Computed values

Experimentally, GaAs0.75Sb0.25 (alloy, F-43m) has a band gap of 1.08 eV (film, 300 K, photoemission). Calculations on Se substituting for As (site 1 of 2) in Ga4As3Sb (space group Pmm2) (1 in 12) with HSE06 yield a calculated widest gap near the Fermi level of 0.626 eV and a calculated gap between filled and empty levels of 0.000 eV. With r2SCAN+rVV10, we obtain for a sheet of CaI₂ a calculated widest gap near the Fermi level of 4.417 eV and a calculated gap between filled and empty levels of 4.417 eV. With RS-DDH, we obtain for As substituting for P in Ga2PSb (space group I-42d) (1 in 10) a calculated widest gap near the Fermi level of 1.263 eV and a calculated gap between filled and empty levels of 1.263 eV. With PBEsol0, we obtain for S substituting for Se in MgCd2SeTe2 (space group C2) (1 in 4) a calculated widest gap near the Fermi level of 1.815 eV and a calculated gap between filled and empty levels of 1.815 eV. Calculations on ZrBa₆S₈ (space group Fm3̄m) with RS-DDH yield a calculated widest gap near the Fermi level of 3.737 eV and a calculated gap between filled and empty levels of 3.737 eV. Measurements on LaKS2 (R-3m) find a band gap of 3.82 eV (doped, band edge in photoluminescence excitation). With HSE06, we obtain for an Y-on-La substitution (Y_La) in LaKS₂ (space group R3̄m) (on 1 of 7 sublattice sites) a calculated widest gap near the Fermi level of 3.489 eV and a calculated gap between filled and empty levels of 3.489 eV. Calculations on a neutral Mn-on-At antisite in MnAt2 (space group C2/m) (36-atom cell) with HSE06 (remark: doubtful) yield a calculated widest gap near the Fermi level of 0.822 eV. With AM05, we obtain for a Ga-on-Hg substitution (Ga_Hg) in Zn₂HgSSe₂ (space group P3m1) (on 1 of 4 sublattice sites) a calculated widest gap near the Fermi level of 0.316 eV and a calculated gap between filled and empty levels of 0.000 eV. Calculations on W3MoSe5Te3 (space group P1) with rVV10 (remark: doubtful: it relaxed to a cell whose proportions differ from the given one's by over 8%) yield a calculated widest gap near the Fermi level of 0.798 eV and a calculated gap between filled and empty levels of 0.798 eV. Calculations on a Hg-on-In substitution (Hg_In) (site 2 of 2) in InKCl₃ (space group R3̄) (on 1 of 8 sublattice sites) with OFR2 yield a calculated widest gap near the Fermi level of 1.630 eV and a calculated gap between filled and empty levels of 0.000 eV. In experiments on undoped SiO2 (amorphous, fused silica), the band gap is 9.0 eV (298 K). Calculations on an Au-on-Si substitution (Au_Si) in SiO₂ (space group P6₃22) (on 1 of 12 sublattice sites) with GW (G0W0@r2SCAN) yield a calculated widest gap near the Fermi level of 3.088 eV and a calculated gap between filled and empty levels of 3.051 eV. With HSE06, we obtain for GaMnMg₂N₄ (space group Pmn2₁) a calculated widest gap near the Fermi level of 1.600 eV, a calculated gap between filled and empty levels of 1.600 eV and a largest spin moment on one atom of 1.897 μB. Calculations on a C-on-P substitution (C_P) (next to 1 Al and 3 Ga) in Al₂Ga₂NP₃ (space group P3m1) (x_C = 8.33%) with SCAN+rVV10 yield a calculated widest gap near the Fermi level of 0.492 eV and a calculated gap between filled and empty levels of 0.000 eV. Calculations on a neutral Pb self-interstitial (Pbᵢ) in PbTi₂Ba₃O₉ (space group Amm2) (simulation box of 30 atoms) with HSE06 yield a calculated widest gap near the Fermi level of 0.327 eV and a calculated gap between filled and empty levels of 0.000 eV. Calculations on a neutral Sc antisite on the Cr site (Sc_Cr) in CrScS₃ (space group R3̄) (simulation box of 30 atoms) with mBEEF yield a calculated widest gap near the Fermi level of 1.348 eV and a calculated gap between filled and empty levels of 1.348 eV. Experiment gives undoped MgGeO3 (Pbca) an optical gap of 5.68 eV (polycrystal, 295 K, diffuse reflectance). Calculations on a P-on-Mg substitution (P_Mg) in ilmenite-type MgGeO₃ (on 1 of 8 sublattice sites) with HSE06 yield a calculated widest gap near the Fermi level of 2.052 eV, a calculated gap between filled and empty levels of 1.382 eV, a net spin moment of the cell of 1 μB and a largest spin moment on one atom of 0.385 μB. With PBE0, we obtain for a neutral Cu interstitial defect (Cuᵢ) in RuBaSbO₆ (space group P312) (simulation box of 27 atoms) (remark: doubtful) a calculated widest gap near the Fermi level of 1.152 eV. With PBEsol+SOC, we obtain for a Si-on-As substitution (Si_As) in Sr₂Cs₂PAs (space group P4mm) (x_Si = 25%) (remark: doubtful) a calculated widest gap near the Fermi level of 0.439 eV. Calculations on Sr₂Ba₂Ge₂AsSe₇ (space group P1) (closely spaced dopants) with HSE06 yield a calculated widest gap near the Fermi level of 1.967 eV and a calculated gap between filled and empty levels of 1.967 eV. With HSE06, we obtain for Ga₁₁NbSe₁₈ (space group P1) a calculated widest gap near the Fermi level of 1.479 eV, a calculated gap between filled and empty levels of 1.479 eV and a largest spin moment on one atom of 1.279 μB. With HSE06, we obtain for a neutral Ac-site vacancy (V_Ac) in a sheet of PtAcI (simulation box of 24 atoms) a calculated widest gap near the Fermi level of 1.092 eV and a calculated gap between filled and empty levels of 0.000 eV. With DD-r2SCANH, we obtain for a Br-on-F substitution (Br_F) in PtS₄F (space group P1̄) (on 1 of 4 sublattice sites) a calculated widest gap near the Fermi level of 2.697 eV and a calculated gap between filled and empty levels of 2.697 eV. Calculations on H₄MnPO₅F (space group P1̄) with HSE06 yield a calculated widest gap near the Fermi level of 5.102 eV, a calculated gap between filled and empty levels of 5.102 eV and a largest spin moment on one atom of 4.627 μB. With PBEsol, we obtain for S substituting for Se (site 2 of 2) in Mg2Cd2Se3Te (space group C2) (1 in 12) a calculated widest gap near the Fermi level of 1.375 eV and a calculated gap between filled and empty levels of 1.375 eV.